First-principles data

Ca2 Ir1 K2 O6 (space group C2/m) by r2SCAN → theoretical minimum direct energy gap 1.23 eV, theoretical fundamental gap including spin–orbit effects 0.99 eV
C32 Hg1 Ni7 O32 (space group R3) by HSE06 → theoretical minimum direct energy gap 4.21 eV
Cl2 K1 Rb1 (space group R-3m) by HSE06 → theoretical minimum direct energy gap 6.35 eV
S2 Sb2 Te1 (space group R3m) by HSE06 → theoretical minimum direct energy gap 1.05 eV, theoretical fundamental gap including spin–orbit effects 0.72 eV
AgCdInS3 (space group C222) by HSE06 → theoretical minimum direct energy gap 1.51 eV
NaGaTe2 (space group I-42d) by r²SCAN+rVV10 → theoretical minimum direct energy gap 1.97 eV
kesterite Ag2ZnSiSe4 by HSE06+D3 → theoretical minimum direct energy gap 2.11 eV, theoretical fundamental gap including spin–orbit effects 2.05 eV, mass per unit volume 5.59 g/cm³, energy above the convex hull of competing phases 4 meV/atom
Ge1 Sc2 Te4 (space group C2/m) by HSE06 → theoretical minimum direct energy gap 1.56 eV, theoretical fundamental gap including spin–orbit effects 1.22 eV, mass per unit volume 5.36 g/cm³, energy above the convex hull of competing phases 43 meV/atom
Na4TiO4 (space group P-1) by HSE06 → theoretical minimum direct energy gap 5.04 eV
As1 N1 O1 Th2 (space group P3m1) by HSE06 → theoretical minimum direct energy gap 1.72 eV, theoretical fundamental gap including spin–orbit effects 1.37 eV
Nb2 O9 Sr3 Zn1 (space group P-3m1) by HSE06 → theoretical minimum direct energy gap 4.62 eV
ZnAl2Te4 (space group I-4) by HSE06 → theoretical minimum direct energy gap 2.55 eV, theoretical fundamental gap including spin–orbit effects 2.18 eV
Ba1 Cd1 P1 (space group C2/m) by HSE06 → theoretical minimum direct energy gap 1.15 eV
B2 Ba1 Hf1 O6 (space group R-3c) by HSE06 → theoretical minimum direct energy gap 6.59 eV, theoretical fundamental gap including spin–orbit effects 6.59 eV
perite (PbBiO2Cl) by HSE06 → theoretical minimum direct energy gap 3.02 eV; vs measured: optical gap 2.45 eV (at an unstated temperature, by diffuse reflectance, on a powder)
RbP3O8 (space group P-3) by HSE06 → theoretical minimum direct energy gap 7.37 eV, theoretical fundamental gap including spin–orbit effects 7.23 eV
Fe1 K1 Na2 O3 (space group Pnma) by r²SCAN+U → theoretical minimum direct energy gap 3.24 eV
Ca1 Mg2 Sb2 (space group P-3m1) by HSE06 → theoretical minimum direct energy gap 2.08 eV, theoretical fundamental gap including spin–orbit effects 1.17 eV
NiAu(CN)4 (space group Cmcm) by HSE06 → theoretical minimum direct energy gap 2.71 eV, theoretical fundamental gap including spin–orbit effects 2.55 eV
C3 Ga1 N1 Si3 (space group Pm) by r²SCANh → theoretical minimum direct energy gap 4.26 eV, mass per unit volume 4.05 g/cm³, energy above the convex hull of competing phases 39 meV/atom
Ga1 In1 Te3 (space group Cc) by HSE06 → theoretical minimum direct energy gap 1.43 eV, theoretical fundamental gap including spin–orbit effects 1.17 eV
MgCdGe2P4 (space group I-4) by HSE06 → theoretical minimum direct energy gap 2.15 eV
Ba1 Na2 Si4 (space group Ima2) by HSE06 → theoretical minimum direct energy gap 1.68 eV, theoretical fundamental gap including spin–orbit effects 1.55 eV, mass per unit volume 2.68 g/cm³, energy above the convex hull of competing phases -3 meV/atom
In1 Pr1 Te2 (space group R-3m) by HSE06 (remark: 4f levels left out) → theoretical minimum direct energy gap 1.17 eV